First-principles data

Within DFT (r2SCAN), Li2Ca6Sc4O11 (lithium calcium scandium oxide) in P-3m1, no. 164 (remark: the magnetic order is undecided) is found to have a maximum atomic magnetic moment μ_max of 0.10 μ_B, a magnetization of 0.04 T and an abs(P(EF)) of 12 %.

Within r2SCANh, rhombohedral BiFeO3 in R3c, no. 161 is found to have a maximum atomic magnetic moment μ_max of 3.88 μ_B, a magnetization of 0.00 T and an E(lowest non-FM order) − E(FM) of -219 meV per magnetic atom. Experimentally, it has an ordered moment of 4.11 μB (rhombohedrally distorted perovskite, single crystal, for Fe). Experimentally, BiFeO3 (R3c) has a saturation magnetisation of 0.03213 T (298 K, weak ferromagnetism of thin film, fields up to 10 kOe, VSM).

Cs2MnWN4 (cesium manganese tungsten nitride) in Cm, no. 8 was studied in DFT (r2SCAN) (remark: the magnetic order is undecided), where its maximum atomic magnetic moment μ_max equals 2.51 μ_B, its magnetization equals 0.00 T and its abs(P(EF)) equals 0.00 %.

Within r2SCAN+U, CuO (copper oxide) in Pnma, no. 62 is found to have a maximum atomic magnetic moment μ_max of 0.65 μ_B, a magnetization of 0.00 T and an E(lowest non-FM order) − E(FM) of -57.9 meV per magnetic atom. Experiment gives CuO (C2/c) an ordered moment of 0.65 μB (for Cu).

Zn3Ni13O16 (zinc nickel oxide) in Im-3m, no. 229 was studied in r2SCAN+U, where its maximum atomic magnetic moment μ_max equals 1.68 μ_B, its magnetization equals 0.00 T and its E(lowest non-FM order) − E(FM) equals -101 meV per magnetic atom.

Within DFT (r2SCAN), NpNbO5 (neptunium niobium oxide) in C2/m, no. 12 is found to have a maximum atomic magnetic moment μ_max of 1.67 μ_B, a magnetization of 0.00 T and an E(lowest non-FM order) − E(FM) of -0.8 meV per magnetic atom.

MnCo6As4 in P-6m2 was studied in DFT (r2SCAN) (remark: the magnetic order is undecided), where its maximum atomic magnetic moment μ_max equals 4.18 μ_B, its magnetization equals 0.63 T, its abs(P(EF)) equals 0.00 % and its E(lowest non-FM order) − E(FM) equals 2 meV per magnetic atom.

Within r2SCANh, SrLaNi2O6 in Fm-3m (remark: the magnetic order is undecided) is found to have a maximum atomic magnetic moment μ_max of 0.92 μ_B, a magnetization of 0.11 T and an E(lowest non-FM order) − E(FM) of 87 meV per magnetic atom.

Within r2SCAN+U, LiNiCrF6 in P42nm is found to have a maximum atomic magnetic moment μ_max of 2.41 μ_B, a magnetization of 0.12 T and an E(lowest non-FM order) − E(FM) of -6 meV per magnetic atom.

Within r2SCAN+U, CuSiO3 in Pnma, no. 62 is found to have a maximum atomic magnetic moment μ_max of 0.72 μ_B, a magnetization of 0.00 T and an E(lowest non-FM order) − E(FM) of -16 meV per magnetic atom.

Within DFT (r2SCAN), LiCuCr4Te8 in F-43m is found to have a maximum atomic magnetic moment μ_max of 3.10 μ_B, a magnetization of 0.35 T, an abs(P(EF)) of 35 % and an E(lowest non-FM order) − E(FM) of 26 meV per magnetic atom.

MgVO3 in R3c was studied in DFT (r2SCAN), where its maximum atomic magnetic moment μ_max equals 0.77 μ_B, its magnetization equals 0.24 T and its E(lowest non-FM order) − E(FM) equals 23.5 meV per magnetic atom.

Within r2SCAN+U, Cu3SnO4 (copper tin oxide) in C2/m, no. 12 is found to have a maximum atomic magnetic moment μ_max of 0.68 μ_B, a magnetization of 0.00 T and an E(lowest non-FM order) − E(FM) of -5 meV per magnetic atom.

CoPdCu2 intermetallic in P-6m2, no. 187 was studied in DFT (r2SCAN), where its maximum atomic magnetic moment μ_max equals 2.04 μ_B, its magnetization equals 0.45 T, its abs(P(EF)) equals 19 % and its E(lowest non-FM order) − E(FM) equals 11 meV per magnetic atom.

MnHg2In4Sn2 intermetallic in C2/m, no. 12 was studied in DFT (r2SCAN), where its maximum atomic magnetic moment μ_max equals 3.88 μ_B, its magnetization equals 0.00 T, its abs(P(EF)) equals 0.00 % and its E(lowest non-FM order) − E(FM) equals -24 meV per magnetic atom.

CsTmCoS3 (cesium thulium cobalt sulfide) in Cmcm, no. 63 was studied in r2SCAN+rVV10 (remark: 4f moments left out), where its maximum atomic magnetic moment μ_max equals 2.25 μ_B, its magnetization equals 0.00 T and its E(lowest non-FM order) − E(FM) equals -51 meV per magnetic atom.

Within r2SCAN+U, CoTiTa2O8 (cobalt titanium tantalum oxide) in Immm, no. 71 is found to have a maximum atomic magnetic moment μ_max of 2.60 μ_B, a magnetization of 0.00 T and an E(lowest non-FM order) − E(FM) of -5 meV per magnetic atom.

Within r2SCAN+U, Cs5Tl3Ni8Cr12O48 in R3, no. 146 (remark: the magnetic order is undecided) is found to have a maximum atomic magnetic moment μ_max of 1.70 μ_B, a magnetization of 0.00 T and an E(lowest non-FM order) − E(FM) of -1 meV per magnetic atom.

Within DFT (r2SCAN), Fe3Te (iron telluride) in P4/nmm, no. 129 is found to have a maximum atomic magnetic moment μ_max of 3.05 μ_B, a magnetization of 0.99 T, an abs(P(EF)) of 47 % and an E(lowest non-FM order) − E(FM) of -10 meV per magnetic atom.

Within r2SCAN+rVV10, KPbO3 in Pm-3m is found to have a maximum atomic magnetic moment μ_max of 0.34 μ_B, a magnetization of 0.15 T, an abs(P(EF)) of 99 % and an E(lowest non-FM order) − E(FM) of 22 meV per magnetic atom.

Within r2SCAN+U, LaCrO4 (lanthanum chromium oxide) in I4_1/amd, no. 141 is found to have a maximum atomic magnetic moment μ_max of 0.75 μ_B, a magnetization of 0.00 T and an E(lowest non-FM order) − E(FM) of -9 meV per magnetic atom.

Within DFT (r2SCAN), Gd3Au5O12 (gadolinium gold oxide) in C2/c, no. 15 (remark: the magnetic order is undecided) is found to have a maximum atomic magnetic moment μ_max of 6.87 μ_B, a magnetization of 0.00 T and an E(lowest non-FM order) − E(FM) of -1.2 meV per magnetic atom.

Within DFT (r2SCAN), FeAlN2 (iron aluminum nitride) in I-42d, no. 122 is found to have a maximum atomic magnetic moment μ_max of 3.35 μ_B, a magnetization of 0.00 T and an E(lowest non-FM order) − E(FM) of -579.4 meV per magnetic atom.

Within r2SCAN+U, Fe4Sb2O9 in Pbam, no. 55 is found to have a maximum atomic magnetic moment μ_max of 3.95 μ_B, a magnetization of 0.00 T and an E(lowest non-FM order) − E(FM) of -187 meV per magnetic atom.